{"compound": "InAlSc₆Y₂N₁₀", "space_group": "P1, no. 1", "method": "PET-OMAD-S (machine-learned potential)", "V/N [Å³/atom]": 12}
{"compound": "SnGeO₄(100) surface", "space_group": "I4̄m2, no. 119", "system": "d_slab = 7.8 Å", "method": "RPBE", "calculated smallest direct gap [eV]": 2.049}
{"compound": "SnHfSiGeO₈", "space_group": "I4̄m2, no. 119", "system": "neutral vacant oxygen site (2-fold site), 24-atom host supercell", "method": "HSE06@PBE", "calculated largest gap near EF [eV]": 2.004, "calculated HOMO-LUMO gap [eV]": 1.534}
{"compound": "Si₂GeN₄", "space_group": "P2₁/m, no. 11", "method": "PET-OMat-S (machine-learned potential)", "enthalpy of formation [eV atom⁻¹]": -0.8}
{"compound": "NbFe6Ge6", "space_group": "P6/mmm", "system": "(10-11) surface, 3.8 Å film", "method": "PBE", "DOS near EF (about ±0.2 eV) [states/eV per atom]": 0.858, "degree of spin polarisation around EF [%]": -9.85, "largest single-site spin moment (m_max) [μB]": 2.402}
{"compound": "Bi₃Te₂Se", "space_group": "P3m1, no. 156", "method": "r²SCAN+D4", "remark": "doubtful: it includes the strain energy of another functional's geometry", "enthalpy of formation [eV atom⁻¹]": -0.3}
{"compound": "Ru₃LaGe₂", "space_group": "P6/mmm, no. 191", "method": "r2SCAN", "DOS near EF (about ±0.4 eV) [states/eV per atom]": 0.843}
{"compound": "AlGa₃O₆", "space_group": "R3, no. 146", "system": "tin at the gallium position (site 2 of 3), 1/12 substitution", "method": "PBEsol", "cell parameter a [angstrom]": 5.005, "c lattice constant [angstrom]": 13.42, "mean distance between the dopant and its 6 nearest neighbours [angstrom]": 2.129, "relative change in volume per atom [%]": 2.965}
{"compound": "NbOBrI", "space_group": "C2", "system": "sheet, 2 layers", "method": "PBE+D3(BJ)", "E_vac − E_VBM [eV]": 5.3}
{"compound": "InSc₂Y₂N₅", "space_group": "C2/m, no. 12", "system": "neutral vacant nitrogen site (next to 2 Sc and 4 Y), 30-atom host supercell", "method": "PBEsol", "average outward displacement of the defect's nearest neighbors [angstrom]": 0.075, "maximum atomic displacement in the host lattice [angstrom]": 0.128}
{"compound": "θ-CuAl₂", "system": "lithium at the copper position, 1/8 substitution", "method": "LDA", "cell parameter a [angstrom]": 5.966, "c lattice constant [angstrom]": 4.787, "mean distance between the dopant and its 10 nearest neighbours [angstrom]": 2.528, "relative change in volume per atom [%]": 0.530}
{"compound": "eta-AuSn4", "space_group": "Ccce", "system": "Ag substituting for Au, 25% Ag", "method": "r²SCAN+rVV10", "DOS near EF (about ±0.4 eV) [states/eV per atom]": 0.385}
{"compound": "beta-molybdenum disilicide(0001) surface", "system": "d_slab = 6.6 Å", "method": "LDA", "calculated bandgap [eV]": 0.0}
{"compound": "IrMn₃", "space_group": "P6₃/mmc, no. 194", "method": "PBEsol", "enthalpy of formation [eV atom⁻¹]": -0.2}
{"compound": "WMoTa₄C₂N₄", "space_group": "Cm, no. 8", "method": "LAK", "remark": "doubtful: it includes the strain energy of another functional's geometry", "enthalpy of mixing ΔH_mix from the Pm end members Ta₂WCN₂ and Ta₂MoCN₂ [meV per atom]": -0.772}
{"compound": "InGaSbBi(112̄0) surface", "space_group": "R3m, no. 160", "system": "d_slab = 6.8 Å", "method": "PBEsol", "work function φ [eV]": 4.5}
{"compound": "SnNbS₂Se₂", "space_group": "P2/m, no. 10", "method": "PBE+D3(BJ)", "remark": "doubtful: the cell's symmetry or starting geometry may have kept it from a lower structure", "avg. NN distance rNN [angstrom]": 2.535}
{"compound": "chalcopyrite SnBeAs₂(110) surface", "system": "d_slab = 15.8 Å", "method": "r2SCAN", "conduction band minimum below the vacuum level [eV]": 4.5}
{"compound": "HfSSe", "space_group": "Cm, no. 8", "system": "sheet, 2 monolayers", "method": "LDA", "conduction band minimum below the vacuum level [eV]": 5.4}
{"compound": "GaInS₂(100) surface", "space_group": "Pmn2₁, no. 31", "system": "d_slab = 9.4 Å", "method": "PBEsol", "conduction band minimum below the vacuum level [eV]": 4.5}
{"compound": "Pb₃Se₂Te(001) surface", "space_group": "Immm, no. 71", "system": "d_slab = 19.8 Å", "method": "r2SCAN", "calculated smallest direct gap [eV]": 0.562}
{"compound": "ScSbSe₂Te", "space_group": "R3m, no. 160", "system": "sheet, 3 monolayers", "method": "PBE+D3(BJ)", "remark": "doubtful", "work function φ [eV]": 3.8}
{"compound": "WTaS₄", "space_group": "P6̄m2, no. 187", "system": "neutral vacant sulfur site (next to 3 Ta), pure-element reservoirs, 24-atom supercell", "method": "PBE+D3(BJ)", "formation energy E_f [eV]": 3.2}
{"compound": "CrHf₂N₃(101̄0) surface", "space_group": "P3̄m1, no. 164", "system": "d_slab = 11.0 Å", "method": "PBE", "magnetic moment per atom [μB/atom]": 0.2}
{"compound": "cesium lithium sulfate", "space_group": "P6₃, no. 173", "method": "PBE0@PBE", "calculated largest gap near EF [eV]": 7.928, "calculated HOMO-LUMO gap [eV]": 7.928}
{"compound": "CuAu-ordered InGaP2", "space_group": "P-4m2", "system": "Cd substituting for Ga, 1 in 8", "method": "PBEsol", "remark": "doubtful", "ΔE_sub [eV]": 1.2}
{"compound": "Ni₄PdMnCo₆Fe₄", "space_group": "Fmmm, no. 69", "method": "PBEsol", "enthalpy of formation [eV atom⁻¹]": 0.0}
{"compound": "indium monosulfide", "space_group": "P6₃/mmc, no. 194", "system": "sheet, number of layers: 1", "experiment": "bulk InS (orthorhombic, Pnnm): band gap 2.11 eV (single crystal, 10 K, optical absorption)", "method": "HSE06@PBE", "calculated bandgap [eV]": 2.7}
{"compound": "B2 cobalt aluminide", "space_group": "Pm3̄m, no. 221", "method": "PW91", "DOS near EF (about ±0.4 eV) [states/eV per atom]": 0.443}
{"compound": "iron monoaluminide", "space_group": "R3̄m, no. 166", "method": "WC", "magnetic moment per atom [μB/atom]": 0.3}
{"compound": "orthorhombic germanium monosulfide", "system": "sheet, 2 monolayers", "method": "LDA", "directionally averaged hole effective mass (harmonic mean) [mₑ]": 1.405}
{"compound": "Mo₄S₃Se₄Te", "space_group": "P3m1, no. 156", "system": "neutral vacant molybdenum site (site 2 of 4), 48-atom host supercell", "method": "PBE+D3(BJ)", "remark": "doubtful: the moment doesn't fit the electron count, so bands are partly filled on this k-mesh", "net μ_spin per cell [μB]": 0.560, "largest single-site spin moment (m_max) [μB]": 0.081}